Simulation summary

| compound | space group | case | theory | remark | result | experiment |
|---|---|---|---|---|---|---|
| V6Ga2C | I4/mmm | - | DFT-LDA | - | volume 12.2 Å³/atom | - |
| ScInGaAlAs4 | Pm | - | DFT (PBEsol) | - | volume 25.4 Å³/atom | - |
| B3AlP3As | Pmm2 | - | r2SCAN meta-GGA | - | transverse speed of sound in a polycrystal 5.688 km/s; elastic Debye temperature 772.6 K | - |
| anti-ThCr2Si2-type Dy2BiO2 | - | P = 2.5 GPa | DFT (PBEsol) | - | magnetic moment 1.97 μB/atom | - |
| Ba4SbTe2Cl | I4/mmm | - | r²SCAN+rVV10 | doubtful: it includes the strain energy of another functional's geometry | formation energy -2.01 eV/atom | - |
| CaNa2I4 | C2/m | - | PET-MAD-S 1.6 (machine-learned potential) | - | lowest optical phonon at the zone centre (negative if imaginary) 20.95 cm⁻¹ | - |
| Y2PdZnO6 | R-3 | - | DFT (PBEsol) | - | volume 11.6 Å³/atom | - |
| hcp Fe | P63/mmc | +3.6% shear strain between [11-20] and [1-100] | DFT (PBEsol) | - | density of states within about 0.2 eV of the Fermi level 1.195 states/eV per atom; mean Fermi velocity 3.651 10⁵ m/s; energy relative to the unstrained cell 8.202 meV/atom; shear stress 7.282 GPa | - |
| C30H12O4 | P-1 | P = 4 GPa | r²SCAN+rVV10 | - | calculated smallest direct gap 1.383 eV | C30H12O4 (P-1): optical gap 2.2 eV (film, UV-vis absorption onset) |
| Mg3ZnCd2S4Se2 | P1 | - | DFT (PBEsol) | - | hole mass (harmonic mean over directions) 0.523 m_e | - |
| Hg3HfSe2Br6 | P21/c | +1.12% shear strain between [100] and [010] | r2SCAN meta-GGA | - | calculated smallest direct gap 2.485 eV | - |
| Pd3Ni3GeSi5 | P4mm | -3.6% axial strain in the [110] direction | MGGAC | - | density of states within about 0.4 eV of the Fermi level 0.283 states/eV per atom | - |
| Pt2HfGe2 | I4/mmm | - | HSE06 hybrid DFT | doubtful: it includes the strain energy of another functional's geometry | formation energy -0.53 eV/atom | - |
| Ca2Cu2CoO2S2 | I4/mmm | - | DFT (PBEsol) | - | density 4.887 g/cm³; mean distance to the nearest neighbour 2.222 Å; lattice constant a 3.734 Å; lattice constant c 17.66 Å; mean distance from the Ca site to its 4 nearest neighbours 2.447 Å | - |
| LiAgScAlS4 | I-4 | - | DFT (PBEsol) | - | volume 21.3 Å³/atom | - |
| Ir8Li3HgGe4 | I4/mmm | - | mBEEF | doubtful: it includes the strain energy of another functional's geometry | formation energy -0.12 eV/atom | - |
| Ge4Si5C3 | Cm | P = 4 GPa | r2SCAN meta-GGA | - | lattice constant a 21.21 Å; lattice constant b 3.764 Å; lattice constant c 5.380 Å; density 3.633 g/cm³; mean distance to the nearest neighbour 1.933 Å; change in volume -7.640 % | - |
| SrPbH2O2ClBr | P3m1 | -0.8% axial strain in the [11-20] direction | GLLB-SC | - | calculated band gap 5.44 eV | - |
| Ca2CoAlO6 | C2/m | on the lattice of Ca2IrAlO6 | r2SCAN meta-GGA | - | density of states within about 0.2 eV of the Fermi level 0.369 states/eV per atom; spin polarisation near the Fermi level -99.73 %; largest spin moment on one atom 1.225 μB | - |
| Li2RaTiSe4 | I-42m | - | HSE06 hybrid DFT | - | formation energy -1.54 eV/atom | - |
| ScPdSn | P-62m | - | r2SCAN meta-GGA | - | calculated band gap 0.00 eV | - |
| Y2ScAlO6 | R-3 | +1.6% uniaxial strain along [0001] | SevenNet-l3i5 (machine-learned potential) | without LO-TO splitting | highest zone-center phonon 678 cm-1 | - |
| In4Te2SeS | R3m | +2.25% biaxial strain in the (0001) plane | HSE06+D3 | - | calculated smallest direct gap 0.647 eV; energy relative to the unstrained cell 7.163 meV/atom; mean in-plane stress, positive in tension 1.503 GPa | - |
| PbSnMgSe3 | I4mm | - | r²SCAN+SOC | doubtful: it includes the strain energy of another functional's geometry | formation energy -0.76 eV/atom | - |
| SrLaCd2Si2 | Pmma | - | r2SCAN meta-GGA | - | density 5.454 g/cm³; mean distance to the nearest neighbour 2.849 Å; lattice constant a 8.836 Å; lattice constant b 4.492 Å; lattice constant c 7.786 Å; mean distance from the Cd site to its 3 nearest neighbours 2.595 Å | - |
| HfZrS2Te2 | - | nanosheet, uniaxially strained in-plane by +1%, normal to a shortest lattice vector | HSEsol | - | work function 5.07 eV | - |
| LuAlSi2 | P-3m1 | - | r2SCAN meta-GGA | without LO-TO splitting | highest zone-center phonon 412 cm-1 | - |
| C6H17AsN2O5 | P-1 | - | r²SCAN+D3(BJ) | doubtful: the cell isn't fully relaxed | formation energy -0.49 eV/atom | - |
| rutile SnO2 | P42/mnm | - | GW (G0W0 from PBEsol) | - | calculated smallest direct gap 2.428 eV | band gap 3.5 eV (approximate) |
| MoW3Te8 | Imm2 | (010) biaxial strain, ε = +1% | rev-vdW-DF2 | doubtful | electron effective mass 0.48 m_e | - |
| MnRhNiGa | Pmmm | - | r2SCAN meta-GGA | - | formation energy -0.51 eV/atom | - |
| Cd2GeSiN4 | I-42m | - | r2SCAN meta-GGA | - | hole mass (harmonic mean over directions) 1.445 m_e | - |